Simulation summary

Task: estimate the r²SCAN result for Cs₂KSi₂O₈H₅ (space group Cm).
Answer: mean atomic volume 14.9 A^3/atom

Q: What does r²SCAN+U give for Mn₂Pb₅O₉ (space group Cm)?
A: The mean atomic volume is 15.8 A^3/atom.

When SnSe (Fm-3m) is measured, the volume is 27.27 Å³/atom (diffraction).
Q: What does PBE give for SnSe (space group Cmcm)?
A: The mean atomic volume is 27.8 A^3/atom.

Experiment gives RhMg3 (P63cm) a volume of 18.62 Å³/atom (diffraction).
Q: What does r²SCAN give for RhMg₃ (space group C2/m)?
A: The mean atomic volume is 17.9 A^3/atom.

Task: estimate the HSEsol result for Al₂CuPN₄ (space group I4̄).
Answer: mean atomic volume 9.8 A^3/atom

Task: estimate the PBE result for BiTeCl (space group P63mc).
Answer: mean atomic volume 37.4 A^3/atom

Task: estimate the r²SCAN+U result for CrO(SO4) (space group Cm).
Answer: mean atomic volume 12.3 A^3/atom

Q: What does r²SCAN give for perovskite CdCsF₃?
A: The mean atomic volume is 17.9 A^3/atom.

Q: What does PBE give for ScSr₂BaSe₄Cl (space group I4/mcm)?
A: The mean atomic volume is 29.3 A^3/atom.

Q: What does r²SCAN+rVV10 give for K₄TeI₂ (space group P4₁22)?
A: The mean atomic volume is 54.2 A^3/atom.

Q: What does PBE give for Ni₅Ti₄Ge₄ (space group P4̄3m)?
A: The mean atomic volume is 14.5 A^3/atom.

Task: estimate the PBEsol result for Tl₄Sm₃Li₉ (space group C2).
Answer: mean atomic volume 20.8 A^3/atom

Task: estimate the PBEsol result for CuV₃Ti₂ (space group R3̄m).
Answer: mean atomic volume 14.0 A^3/atom

Task: estimate the r²SCAN+U result for GaCrV2O6 (space group P1).
Answer: mean atomic volume 10.0 A^3/atom

Task: estimate the r²SCAN result for SnPd₂Th₂ (space group C2/c).
Answer: mean atomic volume 23.6 A^3/atom

Q: What does r²SCAN give for Nb₃Ca₂CsO₁₀ (space group P4/mmm)?
A: The mean atomic volume is 14.6 A^3/atom.

Task: estimate the r²SCAN result for Sn₂InRb (space group P2₁2₁2₁).
Answer: mean atomic volume 33.5 A^3/atom

Measurements on Pt3Sc (Pm-3m) find a volume of 15.50 Å³/atom (diffraction).
Task: estimate the r²SCAN result for L12 Pt₃Sc (space group Pm3̄m).
Answer: mean atomic volume 15.7 A^3/atom

Task: estimate the r²SCAN+rVV10 result for γ-Nb₄N₃.
Answer: mean atomic volume 11.8 A^3/atom

Q: What does r²SCAN give for Nb₉Zr₅C₄ (space group P4mm)?
A: The mean atomic volume is 16.3 A^3/atom.

Q: What does HSE06 give for MgSrSbH (space group P3m1)?
A: The mean atomic volume is 23.4 A^3/atom.

In experiments on Ti6O (P-31m), the volume is 15.43 Å³/atom (diffraction).
Task: estimate the PBE result for Ti₆O (space group C2/m).
Answer: mean atomic volume 15.4 A^3/atom

Task: estimate the r²SCAN result for CdSrSi₂O₆ (space group C2/c).
Answer: mean atomic volume 12.7 A^3/atom

Q: What does r²SCAN give for IrFe (space group I4₁/amd)?
A: The mean atomic volume is 13.2 A^3/atom.